DFT results

We ran PBEsol on Cu₄AgGa (Cmmm, orthorhombic) (in the unit cell of Au₄AgGa) and found that its average DOS within approximately ±0.2 eV of the Fermi level is 0.352 states/eV per atom. We ran HSE06 on HfAuGeSi (P4/nmm, tetragonal) (in the unit cell of HfCuGeSi) and found that its average DOS within approximately ±0.2 eV of the Fermi level is 0.277 states/eV per atom. We ran TM on Pt₃Ag₅ (Cmmm, orthorhombic) ([100]–[010] shear strain: +4.5%) and found that its average DOS within approximately ±0.2 eV of the Fermi level is 0.460 states/eV per atom. When Co₂NiSn (P4/mmm, tetragonal) (in the unit cell of Co₂NiGa) is calculated with HSEsol, the average DOS within approximately ±0.2 eV of the Fermi level is 0.341 states/eV per atom, the electron spin polarization in an energy window around EF is -13.58 % and the largest local magnetic moment (spin contribution) is 1.810 μ_B. We ran r2SCAN on TlPtBiO6 (P312) and found that its average DOS within approximately ±0.2 eV of the Fermi level is 0.146 states/eV per atom. We ran r2SCAN+SOC on TaCo (Pm3̄m, cubic) (remark: not the ground state) and found that its average DOS within approximately ±0.2 eV of the Fermi level is 0.307 states/eV per atom, its largest local magnetic moment (spin contribution) is 1.639 μ_B and its maximum on-site orbital magnetic moment (absolute value) is 0.093 μ_B. We ran r2SCAN+rVV10 on PtPdSi4 (R-3m) and found that its average DOS within approximately ±0.2 eV of the Fermi level is 0.297 states/eV per atom. When RaSr₂PdO₅ (Immm, orthorhombic) (+1.6% [010] uniaxial strain, lateral dimensions fixed) is calculated with v2-sregTM, the average DOS within approximately ±0.2 eV of the Fermi level is 0.250 states/eV per atom. We ran LDA on Ti₂Si (I4/mcm, tetragonal) and found that its average DOS within approximately ±0.2 eV of the Fermi level is 0.537 states/eV per atom. We ran r2SCAN+SOC on LaZn₄Ga₂ (Cmmm, orthorhombic) (under 20 GPa pressure) and found that its average DOS within approximately ±0.2 eV of the Fermi level is 0.245 states/eV per atom. We ran r2SCAN on TbPtC₂ (Amm2, orthorhombic) (+2% axial strain in the [100] direction) (remark: doubtful: the cells may be in different spin or electronic states, so their differences needn't come from the stated change) and found that its average DOS within approximately ±0.2 eV of the Fermi level is 0.814 states/eV per atom, its Fermi-surface average of vF is 1.399 10⁵ m/s, its electron spin polarization in an energy window around EF is -75.00 % and its largest local magnetic moment (spin contribution) is 5.714 μ_B. When IrCuAl (Imma) is calculated with r2SCAN, the average DOS within approximately ±0.2 eV of the Fermi level is 0.501 states/eV per atom. We ran TASK on tetragonal Mn₃Ga (remark: not the ground state) and found that its average DOS within approximately ±0.2 eV of the Fermi level is 0.546 states/eV per atom, its Fermi-surface average of vF is 3.976 10⁵ m/s, its electron spin polarization in an energy window around EF is -48.39 % and its largest local magnetic moment (spin contribution) is 3.426 μ_B. In experiments on it, the ordered moment is 2 μB (powder, for Mn, neutron diffraction). When Ta₆AgAu (Pm3̄, cubic) is calculated with r2SCAN, the average DOS within approximately ±0.2 eV of the Fermi level is 1.415 states/eV per atom. We ran v2-sregTM on LaZnGa3 (I-4m2) (+5.4% shear strain between [100] and [001]) and found that its average DOS within approximately ±0.2 eV of the Fermi level is 0.252 states/eV per atom. We ran PBEsol on Pt₇Pb (Fm3̄m, cubic) (in the unit cell of Pt₇Ge) and found that its average DOS within approximately ±0.2 eV of the Fermi level is 1.051 states/eV per atom, its polycrystalline shear modulus in the Voigt-Reuss-Hill approximation is 70.57 GPa, its modulus of elasticity (Hill average) is 197.3 GPa, its elastic stiffness constant C11 is 391.0 GPa, its elastic stiffness constant C12 is 288.3 GPa and its elastic stiffness constant C44 is 87.34 GPa.